First-principles data

1. Ca2MnTa2O8 (C2/c): r²SCAN+U theoretical minimum direct band gap 3.47 eV, theoretical energy gap including spin-orbit interaction 3.41 eV
2. trigonal Ba₃LaPu₂O₉ (P3m1): r²SCAN+U theoretical minimum direct band gap 1.36 eV, theoretical energy gap including spin-orbit interaction 1.32 eV
3. orthorhombic CaCl₂·H₂O (Pnma): HSE06 hybrid DFT theoretical minimum direct band gap 6.75 eV, theoretical energy gap including spin-orbit interaction 6.74 eV
4. hexagonal Al₂C (P6₃/mmc): r2SCAN meta-GGA theoretical minimum direct band gap 0.87 eV
5. tetragonal K₂SnBr₆ (P4/mnc): HSE06 hybrid DFT theoretical minimum direct band gap 2.63 eV, theoretical energy gap including spin-orbit interaction 2.51 eV, theoretical smallest same-k valence-to-conduction gap with SOC 2.51 eV
6. monoclinic RhF₃ (C2/c): HSE06 hybrid DFT theoretical minimum direct band gap 2.46 eV, theoretical energy gap including spin-orbit interaction 2.34 eV
7. triclinic C₉H₇BrCuN₃O₂ (P-1): HSE06 hybrid DFT theoretical minimum direct band gap 2.28 eV, theoretical energy gap including spin-orbit interaction 2.27 eV
8. cubic K₃TeF (Pm-3m): HSE06 hybrid DFT theoretical minimum direct band gap 3.48 eV, theoretical energy gap including spin-orbit interaction 3.24 eV, theoretical smallest same-k valence-to-conduction gap with SOC 3.24 eV
9. cubic Sr₂MgPtO₆ (Fm-3m): HSE06 hybrid DFT theoretical minimum direct band gap 0.91 eV
10. TlCaSeBr (R3m): HSE06 hybrid DFT theoretical minimum direct band gap 3.23 eV, theoretical energy gap including spin-orbit interaction 2.80 eV, theoretical smallest same-k valence-to-conduction gap with SOC 3.06 eV
11. CaSc2Se4 (Cmcm): r2SCAN meta-GGA theoretical minimum direct band gap 1.33 eV
12. triclinic Co₂P₃O₁₀ (P-1): HSE06 hybrid DFT theoretical minimum direct band gap 1.43 eV
13. olivine-type Cd₂GeO₄: HSE06 hybrid DFT theoretical minimum direct band gap 2.81 eV, theoretical energy gap including spin-orbit interaction 2.81 eV; vs experiment: band gap 3.15 eV (indirect)
14. triclinic Cu₄O(AsO₄)₂: HSE06 hybrid DFT theoretical minimum direct band gap 3.78 eV
15. orthorhombic ScSnF₅ (Immm): HSE06 hybrid DFT theoretical minimum direct band gap 5.12 eV, theoretical energy gap including spin-orbit interaction 4.20 eV, theoretical smallest same-k valence-to-conduction gap with SOC 5.09 eV
16. tetragonal NaAgGa₂S₄ (I-4): HSE06 hybrid DFT theoretical minimum direct band gap 2.94 eV, theoretical energy gap including spin-orbit interaction 2.92 eV
17. trigonal LaNdCu₂O₄ (P-3m1): r2SCAN meta-GGA (remark: 4f levels left out) theoretical minimum direct band gap 2.75 eV
18. Y2Ge2O7 (P43212): HSE06 hybrid DFT theoretical minimum direct band gap 5.83 eV, theoretical energy gap including spin-orbit interaction 5.82 eV
19. CaNpBr6 (C2/m): HSE06 hybrid DFT theoretical minimum direct band gap 3.00 eV
20. orthorhombic K₂Ag₂TiTe₄ (C222): HSE06 hybrid DFT theoretical minimum direct band gap 1.61 eV, theoretical energy gap including spin-orbit interaction 1.38 eV, theoretical smallest same-k valence-to-conduction gap with SOC 1.60 eV
21. rhombohedral Ca₅Pu₃N₈ (R-3m): HSE06 hybrid DFT theoretical minimum direct band gap 0.65 eV
22. C10H12N2O2S (P-1): HSE06 hybrid DFT theoretical minimum direct band gap 4.38 eV, theoretical energy gap including spin-orbit interaction 4.36 eV
23. zeolite SSZ-24 (SiO₂): HSE06 hybrid DFT theoretical minimum direct band gap 7.40 eV, theoretical energy gap including spin-orbit interaction 7.40 eV; vs experiment: SiO2 (P42/mnm): optical gap 8.75 eV (single crystal, 290 K, optical absorption threshold); SiO2 (amorphous, fused silica): band gap 9.0 eV (298 K)
24. orthorhombic Rb₂VO₃ (Cmcm): r²SCAN+U theoretical minimum direct band gap 1.95 eV
25. triclinic Li₂Cu₅Si₄O₁₄ (P-1): HSE06 hybrid DFT theoretical minimum direct band gap 4.10 eV
26. triclinic Ag₂NbV₂S₆ (P-1): HSE06 hybrid DFT theoretical minimum direct band gap 0.93 eV
27. tetragonal Cs₁₀Te₄S (I4/m): r²SCAN+rVV10 theoretical minimum direct band gap 2.16 eV, theoretical energy gap including spin-orbit interaction 1.98 eV
28. rhombohedral LiTlSn₂I₆ (R3): r²SCAN+rVV10 theoretical minimum direct band gap 1.65 eV, theoretical energy gap including spin-orbit interaction 1.32 eV
29. LiCdMoF6 (P-31c): HSE06 hybrid DFT theoretical minimum direct band gap 3.40 eV
30. trigonal Ba₂YMn₂F₁₁ (P3₂): HSE06 hybrid DFT theoretical minimum direct band gap 5.29 eV
31. MnNb(PO4)2 (P21/m): r²SCAN+U theoretical minimum direct band gap 0.70 eV
32. LiCa2Zn2P3 (P63/mmc): HSE06 hybrid DFT theoretical minimum direct band gap 1.66 eV, theoretical energy gap including spin-orbit interaction 1.58 eV